Task: estimate the DD-PBE0+SOC result for ordered GaSe₀.₅S₀.₅ in C2/m.
Answer: computed band gap 2.2 eV

Q: What does HISS give for ordered Mg₀.₅Zn₀.₅S in I4̄2d (+1% strain applied along the [110] axis)?
A: The computed band gap is 4.5 eV.

Task: estimate the MACE-MPA-0+D3(BJ) (machine-learned potential) result for Bi3AsTe6 in R3m.
Answer: elastic constant C44 26.72 GPa and Poisson's ratio (Hill average) 0.304

Q: What does DFT-r2SCAN give for ScPbSnI₇ in Cm?
A: The hole mass (harmonic mean over directions) is 1.211 m_e.

Q: What does DFT-HSE06 give for Be2SSe in I-42d?
A: The computed smallest direct gap is 3.717 eV.

Q: What does DFT-r2SCAN give for MgCsSbBr₆ in P312 (at 1.5 GPa)?
A: The mean electronic relative permittivity is 3.473, the long-wavelength refractive index (mean over directions) is 1.863 and the birefringence (extraordinary less ordinary index) is -0.154.

Q: What does DFT-HSE06 give for Ga₂Pd in Fm3̄m?
A: The bulk modulus is 105 GPa.

Task: estimate the PET-OMAD-S (machine-learned potential) result for ordered Ga₀.₂₅Al₀.₇₅Sb in I4̄2m (remark: without LO-TO splitting).
Answer: highest zone-center phonon 328 cm-1

Task: estimate the vdW-DF2 result for SnGaKS₄ in I4̄.
Answer: volume 30 Å³/atom

Task: estimate the DFT-PBEsol result for ordered Zn₀.₅Hg₀.₅Se₀.₂₅Te₀.₇₅ in P3m1 (biaxially strained by -0.8% in the (101̄0) plane) (remark: without LO-TO splitting).
Answer: highest zone-center phonon 189 cm-1

Task: estimate the DFT (LDA) result for CuAl4GaO8 in R3m.
Answer: computed band gap 0.6 eV

Task: estimate the r2SCAN+rVV10 result for RhBa in P6₃/mmc.
Answer: volume 29 Å³/atom

Task: estimate the HSE06+D3 result for C₄BiSbO₆ in Cm.
Answer: computed band gap 3.5 eV

Task: estimate the WC result for ZnSe (+3% strain applied along the [110] axis).
Answer: computed band gap 1.0 eV
In experiments on unstrained ZnSe (F-43m), the band gap is 2.82 eV.

Task: estimate the DFT (LDA) result for MgY4Se7 in Cm.
Answer: formation energy -1.8 eV/atom

Task: estimate the DD-RSH-CAM result for CdZn₃Mg₂S₂Se₄ in P1 (biaxially strained by -1.5% in the (100) plane).
Answer: computed smallest direct gap 3.521 eV

Task: estimate the DFT-PBEsol result for Ge2Sn5Si in Cmm2 (+3% biaxial strain in the (001) plane, other dimensions held).
Answer: density of states within about 0.2 eV of the Fermi level 0.134 states/eV per atom, energy relative to the unstrained cell 18.36 meV/atom and mean in-plane stress, positive in tension 2.907 GPa

Q: What does r2SCAN+rVV10 give for L10 NiMn?
A: The magnetic moment is 0.0 μB/atom.

Task: estimate the SevenNet-0 (machine-learned potential) result for InTiY₂N in P4/mmm (remark: without LO-TO splitting).
Answer: highest zone-center phonon 308 cm-1

Q: What does DFT-HSE06 give for Ga₃CdSc₂ in P3m1?
A: The volume is 19 Å³/atom.

Q: What does DFT-PBEsol give for ordered Sc₀.₇₅Al₀.₂₅N in R3̄m?
A: The lowest optical phonon at the zone centre (negative if imaginary) is 151.5 cm⁻¹, the mean lattice thermal conductivity at 300 K is 21.24 W/(m K), the lattice thermal conductivity across the c axis at 300 K is 22.09 W/(m K), the lattice thermal conductivity along the c axis at 300 K is 19.54 W/(m K) and the mean lattice thermal conductivity at 300 K with a single isotope of each element is 21.24 W/(m K).

Q: What does DFT-r2SCAN give for Fe₂SrO₆ in P3̄1m (remark: not the ground state)?
A: The formation energy is -1.8 eV/atom.

Q: What does PET-MAD-S 1.6 (machine-learned potential) give for Rh₂TaW₃ in Fmm2?
A: The volume is 16 Å³/atom.

Q: What does BLYP give for VBaO₂H in P4/mmm?
A: The computed band gap is 0.0 eV.

Q: What does HSE06+D3(BJ) give for Bi₂Cu₂O₂SSe in P4mm (+2.4% [001] uniaxial strain, lateral dimensions fixed) (remark: without LO-TO splitting)?
A: The highest zone-center phonon is 454 cm-1.

Task: estimate the DFT-r2SCAN result for RhPtZnCd in Pmmm.
Answer: electron-phonon coupling constant λ 0.130 and electrons' mean free path at 300 K 30.87 nm

Q: What does DFT-HSE06 give for HfCuAl2 in P4/mmm?
A: The formation energy is -0.4 eV/atom.

Task: estimate the DFT-HSE06 result for ordered MgPb₂Se₂.₅Te₀.₅ in P3m1.
Answer: volume 35 Å³/atom

Task: estimate the DFT-HSE06 result for K₂TeBr₄I₂ in I4/m.
Answer: elastic constant C13 7.12 GPa, elastic constant C33 17.31 GPa, elastic constant C44 5.35 GPa, Poisson's ratio (Hill average) 0.282, longitudinal speed of sound in a polycrystal 1.885 km/s and transverse speed of sound in a polycrystal 1.038 km/s

Q: What does DFT-PBEsol give for VGe₂ in P6₂22 (fixed TiGe₂ cell) (remark: doubtful)?
A: The spin polarisation near the Fermi level is 6.08 % and the largest spin moment on one atom is 0.123 μB.

Q: What does PET-OMat-S (machine-learned potential) give for Sc2In2YN5 in R3m?
A: The formation energy is -1.0 eV/atom.

Task: estimate the r2SCAN+rVV10 result for Ta2VCo2Cu in C2/m.
Answer: formation energy -0.1 eV/atom